Calculated properties

When AuNaSe in P4/nmm, no. 129 is calculated with PBEsol, the theoretical density is 7.250 g/cm^3, the mean nearest-neighbor separation is 2.789 Å, the a is 4.653 Å, the c lattice constant is 6.326 Å and the mean bond length between the Au site and its 4 nearest neighbours is 2.736 Å.
When CaSn in Cmcm, no. 63 is calculated with r2SCAN, the theoretical density is 4.334 g/cm^3, the mean nearest-neighbor separation is 3.090 Å, the a is 4.823 Å, the lattice parameter b is 11.53 Å, the c lattice constant is 4.376 Å and the mean bond length between the Sn site and its 9 nearest neighbours is 3.255 Å. When it is measured, a = 4.81, b = 11.54, c = 4.35 Å (base-centered orthorhombic Cmcm, single crystal, single-crystal X-ray diffraction, on the paper's own axes).
When tellurium in Pm3̄m, no. 221 (-1.5% biaxial strain in the (110) plane) is calculated with PBEsol, the theoretical density is 6.866 g/cm^3, the mean nearest-neighbor separation is 3.104 Å, the shortest center-to-vertex distance in the Te coordination polyhedron is 3.104 Å, the maximum first-shell Te–neighbour separation r_max is 3.154 Å and the lattice strain perpendicular to the (110) planes is 1.631 %. Experimentally, unstrained Te (trigonal, P3121) has a density of 6.2 g/cm³.
When B2CTe in P3m1 is calculated with rev-vdW-DF2, the theoretical density is 5.273 g/cm^3, the mean nearest-neighbor separation is 1.804 Å, the a is 3.081 Å, the c lattice constant is 6.175 Å and the mean bond length between the Te site and its 3 nearest neighbours is 2.238 Å.